| compound | space group | system | functional | calculated band gap [eV] | measured |
|---|---|---|---|---|---|
| FeCo5 intermetallic | P4/mmm, #123 | - | DFT-HSE06 | 0.00 | - |
| Mn4GeS8(0 0 1) surface | F-43m, #216 | thickness t = 13.9 Å | DFT (LDA) | 0.00 | - |
| ScSbO4(0 0 1) surface | P2_1/c, #14 | thickness t = 13.2 Å | r2SCAN+D3(BJ) | 2.74 | - |
| VRu3 intermetallic | - | (111)-oriented slab, approx. thickness 9 Å, Ni instead of the outermost Ru | DFT-r2SCAN | 0.00 | - |
| MgScAu2Si2 (magnesium scandium gold silicide) | P-6m2, #187 | (11-20) facet, thickness t = 8.4 Å | DFT-r2SCAN | 0.00 | - |
| Zn2STe | R3m | - | GLLB-SC | 0.88 | ZnS0.5Te0.5 (alloy): band gap 2.36 eV |
| BaRa2Al3Si3H3 | R3, #146 | - | DFT-PBEsol | 0.70 | - |
| hexagonal TaSi2(11-20) surface | - | thickness t = 7.9 Å | HSEsol | 0.00 | bulk TaSi2 (P6422): band gap 0 eV (a metal, no gap) |
| AuAg3In8 intermetallic | Pm-3m, #221 | (1 1 1) facet, thickness t = 3.8 Å | DFT-HSE06 | 0.00 | - |
| MoInO4 | Cmmm | - | DFT-HSE06 | 1.94 | - |
| Ru5Rh intermetallic | Cm, #8 | - | vdW-DF2 | 0.00 | - |
| YMoN3 (yttrium molybdenum nitride) | P2_1/m, #11 | (0 1 0) facet, thickness t = 3.6 Å | DFT-HSE06 | 2.52 | - |
| Ga2Al3P5 (gallium aluminum phosphide) | R3m, #160 | (11-20) facet, thickness t = 5.8 Å | DFT-HSE06 | 1.16 | - |
| La2NiCuO6 | - | (11-20) film, about 11 Å thick, with S for the outermost O | DFT-HSE06 | 0.00 | - |
| LaBrI2(1 1 0) surface | P2_1/m, #11 | thickness t = 11.6 Å | DFT-HSE06 | 3.71 | - |
| Cu3CaYS4 | P-43m | - | DFT-r2SCAN | 1.58 | - |
| AgBi2Se3Cl(0 1 0) surface | P2_1/m, #11 | thickness t = 10.2 Å | DFT-HSE06 | 1.72 | - |
| Rh2Pt3 | I4/mmm | (001) surface, 9.7 Å film | HSE03 | 0.00 | - |
| MoRh2Co | I4/mmm | - | DFT-HSE06 | 0.00 | - |
| Sr2CaIn4O9 (strontium calcium indium oxide) | R32, #155 | - | DFT-HSE06 | 3.08 | - |
| Pt7Ni2 intermetallic | - | (11-20)-oriented slab, film thickness ~7 Å, {211}-oriented with respect to the parent cubic axes | DFT-PBEsol | 0.00 | - |
| NaScGe2O6 pyroxene | - | - | HISS | 6.72 | - |
| Ca4SiGeO8 | Cmmm, #65 | - | PBE0 | 6.62 | - |
| Sr2ZnO3 (strontium zinc oxide) | C2/c, #15 | (0 0 1) facet, thickness t = 5.9 Å | DFT (LDA) | 1.85 | - |